Computed values

formula  space group  case  experiment  theory  remark  result
ordered GaSe0.625S0.375  #156  Si_Ga (site 3 of 8), with 12.5% silicon  -  r2SCAN+D3(BJ)  -  lattice constant a 3.675 Å; mean distance from the doped site to its 4 nearest neighbours 2.392 Å; change in volume per atom -1.160 %
Ga2Si2O7  P21/c  -  -  hybrid DFT (HSE06)  -  lattice constant a 4.745 Å; lattice constant b 9.422 Å; lattice constant c 5.560 Å; density 4.209 g/cm³; mean distance to the nearest neighbour 1.654 Å; β of the conventional cell 102.5 °
calcium metagermanate perovskite  #62  Ni_Ge, site fraction 1/8  -  hybrid DFT (HSE06)  -  lattice constant a 5.271 Å; lattice constant b 7.429 Å; lattice constant c 5.248 Å; mean distance from the doped site to its 6 nearest neighbours 1.886 Å; change in volume per atom -0.502 %
Co2PdNi  #187  -  -  DFT (PBEsol)  -  lattice constant a 2.562 Å; lattice constant c 8.214 Å; density 10.07 g/cm³; mean distance to the nearest neighbour 2.468 Å; shortest distance between two atoms 2.436 Å
Rh2Al2Ge  C2/m  -  -  DFT (r2SCAN)  -  lattice constant a 7.168 Å; lattice constant b 4.137 Å; lattice constant c 5.171 Å; density 7.199 g/cm³; mean distance to the nearest neighbour 2.505 Å; mean distance from Al to its 11 nearest neighbours 2.772 Å
Ge15C  #1  -  -  DFT (r2SCAN)  -  lattice constant a 3.923 Å; lattice constant b 8.754 Å; lattice constant c 10.38 Å
Ga8N7P  #8  -  -  DFT (r2SCAN)  -  lattice constant a 10.67 Å; lattice constant b 6.526 Å; lattice constant c 7.776 Å
Cd2Hg3ZnSe6  #156  Br_Se (next to 1 Cd and 3 Hg), site fraction 1/24  -  DFT (r2SCAN)  -  lattice constant a 4.300 Å; lattice constant c 21.37 Å; mean distance from the doped site to its 4 nearest neighbours 2.954 Å; change in volume per atom 1.263 %
LiAuC2  #187  -  -  DFT (PBEsol)  doubtful  lattice constant a 3.754 Å; lattice constant c 5.182 Å; mean distance from Li to its 6 nearest neighbours 2.255 Å
ScSbO4  P21/c  -  -  DFT (r2SCAN)  -  lattice constant a 5.715 Å; lattice constant b 4.734 Å; lattice constant c 5.659 Å; density 5.379 g/cm³; mean distance to the nearest neighbour 1.991 Å; β of the conventional cell 111.5 °
MgV4AlC2  #187  Ge_Al, site fraction 1/4  -  DFT (r2SCAN)  -  lattice constant a 2.929 Å; lattice constant c 13.46 Å; mean distance from the doped site to its 12 nearest neighbours 2.814 Å; change in volume per atom -0.060 %
chalcopyrite zinc germanium arsenide  #122  Te_Ge, site fraction 1/8  -  DFT (r2SCAN)  -  lattice constant a 5.710 Å; lattice constant c 11.38 Å; mean distance from the doped site to its 4 nearest neighbours 2.779 Å; change in volume per atom 2.856 %
MgCeSn2  #121  -  a = 8.286, c = 12.313 Å (single crystal, single-crystal X-ray diffraction)  DFT (PBEsol)  -  lattice constant a 8.166 Å; lattice constant c 12.15 Å; density 6.589 g/cm³; mean distance to the nearest neighbour 3.046 Å; shortest distance between two atoms 2.964 Å
WC-type niobium nitride  -  Mo_Nb, with 25% molybdenum  -  DFT (r2SCAN)  -  lattice constant a 2.935 Å; lattice constant c 2.855 Å; mean distance from the doped site to its 6 nearest neighbours 2.211 Å; change in volume per atom -1.959 %
Y4Zn3Sn  #166  -  -  DFT (PBEsol)  -  lattice constant a 5.038 Å; lattice constant c 24.90 Å
NbAuAl  #194  -  -  DFT (r2SCAN)  -  lattice constant a 4.434 Å; lattice constant c 5.877 Å; density 10.52 g/cm³; mean distance to the nearest neighbour 2.686 Å; shortest distance between two atoms 2.560 Å